Calculated properties

When Fe2PtNi9 [#123] is calculated with PET-OMat-S (machine-learned potential), the E_f is -0.08 eV/atom.
When PbNbO3 [#221] is calculated with DFT (PBEsol) (remark: without LO-TO splitting), the highest optical phonon frequency at Γ is 548 cm-1.
We ran DFT (PBE) on cadmium silicon diphosphide chalcopyrite and found that its electron effective mass is 0.35 mₑ.
When B20 RuGe [P213] (+1.5% biaxial strain in the (001) plane) is calculated with MACE-MPA-0+D3(BJ) (machine-learned potential), the strain energy per atom is 5.320 meV atom⁻¹ and the ⟨σ∥⟩ (tension positive) is 3.913 GPa.
We ran DFT-LDA on Ge2In2Te5 [#164] and found that its V/N is 28.1 Å³/atom.
When RuIr3Ni2 [#156] is calculated with PET-OMat-S (machine-learned potential), the V/N is 13.4 Å³/atom.
Measurements on unstrained SiC (P3m1) find a volume of 10.34 Å³/atom (diffraction). When 33R-carborundum (+1.6% uniaxial strain parallel to [0001]) is calculated with PET-OMAD-S+D3(BJ) (machine-learned potential), the V/N is 10.3 Å³/atom.
When GeSi5N8 [#6] (biaxial ε∥ = -4.5%, (001) plane) is calculated with PET-MAD-S 1.6 (machine-learned potential), the V/N is 10.1 Å³/atom.
When Si0.75Ge0.25 (diamond-type random alloy, Fd-3m) is measured, the highest zone-centre phonon is 502 cm⁻¹ (film, 300 K, Raman scattering). We ran GFN1-xTB (tight binding) on GeSi3 [#160] (biaxial ε∥ = -1.5%, (0001) plane) (remark: without LO-TO splitting) and found that its highest optical phonon frequency at Γ is 465 cm-1.
When BaTi2HfO6 [#123] is calculated with r2SCAN meta-GGA, the E_f is -3.01 eV/atom.
When Cd3ZnS4 [#215] (under +1.5% shear between [001] and [110]) is calculated with LAK, the calculated smallest direct gap is 2.174 eV.
When Zn2SeTe [#156] is calculated with Stillinger-Weber (force field), the shear modulus (VRH average) is 32.76 GPa, the E_Hill is 86.24 GPa, the elastic constant C11 is 132.6 GPa, the elastic constant C12 is 63.40 GPa, the elastic constant C13 is 49.18 GPa and the elastic constant C33 is 118.8 GPa.
In the lab, unstrained GaSe (P63/mmc) shows a volume of 24.13 Å³/atom (diffraction). When 3R-gallium monoselenide (biaxial ε∥ = +2.4%, (0001) plane) is calculated with PET-OMAD-S+D3(BJ) (machine-learned potential), the V/N is 23.6 Å³/atom.
We ran PET-OMat-S (machine-learned potential) on an isolated sheet of caesium sulphide and found that its mean 2D Young's modulus is 11.43 N/m.
We ran DFT (PBE) on W3VS4Se4 [P-6m2] and found that its density of states within about 0.4 eV of the Fermi energy is 0.218 states/eV per atom, its spin polarisation of the electronic states near the Fermi level is -22.88 % and its maximum site-projected spin moment is 0.546 μB.
When LiYCr3O8 [#156] is calculated with PBE+U, the a is 5.846 angstrom and the c is 4.960 angstrom.